Calculated properties

Crystal & Space group & Method & Remark & Result & observed \\
\hline
Li$_{3}$MnCN$_{3}$ & P4/nmm, tetragonal & r²SCAN+rVV10 & - & maximum on-site magnetic moment 1.86 μ_B; μ_0M_s 0.29 T & - \\
monoclinic trirutile Ta$_{2}$CrO$_{6}$ & - & r²SCAN+U & - & maximum on-site magnetic moment 3.07 μ_B; μ_0M_s 0.00 T; energy advantage of parallel spin alignment over the best alternative arrangement -3 meV per magnetic atom & - \\
ilmenite-type cobalt titanate & - & r²SCAN+rVV10 & - & maximum on-site magnetic moment 2.52 μ_B; μ_0M_s 0.00 T; energy advantage of parallel spin alignment over the best alternative arrangement -6 meV per magnetic atom & ordered moment = 3.08 μB (for Co, at 1.5 K, by neutron diffraction, on a powder) \\
MoVCl$_{6}$ & R$\bar{3}$, rhombohedral & r²SCAN+U & - & maximum on-site magnetic moment 2.18 μ_B; μ_0M_s 0.33 T; energy advantage of parallel spin alignment over the best alternative arrangement 7.9 meV per magnetic atom & - \\
V$_{4}$SeS$_{3}$ & Pmm2, orthorhombic & r²SCAN & - & maximum on-site magnetic moment 2.24 μ_B; μ_0M_s 0.00 T & - \\
europium thiosilicate & P2$_{1}$/m, monoclinic & PBE & - & maximum on-site magnetic moment 6.84 μ_B; μ_0M_s 0.98 T; absolute DOS spin polarization at E$_{F}$ 100 %; energy advantage of parallel spin alignment over the best alternative arrangement 2 meV per magnetic atom & - \\
PtMnF$_{6}$ & Fm$\bar{3}$m, cubic & r²SCAN & - & maximum on-site magnetic moment 3.96 μ_B; μ_0M_s 0.00 T; energy advantage of parallel spin alignment over the best alternative arrangement -37 meV per magnetic atom & - \\
Fe$_{2}$SiO$_{4}$F & C2/c, monoclinic & PBE+U & - & maximum on-site magnetic moment 3.86 μ_B; μ_0M_s 0.00 T; energy advantage of parallel spin alignment over the best alternative arrangement -25 meV per magnetic atom & - \\
Ti$_{2}$CsF$_{7}$ & P4/mmm, tetragonal & r²SCAN+U & - & maximum on-site magnetic moment 0.69 μ_B; μ_0M_s 0.00 T; energy advantage of parallel spin alignment over the best alternative arrangement -23 meV per magnetic atom & - \\
Ti$_{5}$Hf$_{7}$Sb$_{4}$As$_{2}$ & Immm, orthorhombic & r²SCAN & - & maximum on-site magnetic moment 0.50 μ_B; μ_0M_s 0.00 T; absolute DOS spin polarization at E$_{F}$ 0.0 %; energy advantage of parallel spin alignment over the best alternative arrangement -12 meV per magnetic atom & - \\
V$_{7}$Cs$_{3}$O$_{16}$ & Cm, monoclinic & r²SCAN+U & the magnetic order is undecided & maximum on-site magnetic moment 1.41 μ_B; μ_0M_s 0.14 T; energy advantage of parallel spin alignment over the best alternative arrangement 0.5 meV per magnetic atom & - \\
MgVO$_{6}$H$_{6}$ & R3, rhombohedral & r²SCAN+U+rVV10 & - & maximum on-site magnetic moment 0.83 μ_B; μ_0M_s 0.11 T; energy advantage of parallel spin alignment over the best alternative arrangement 1 meV per magnetic atom & - \\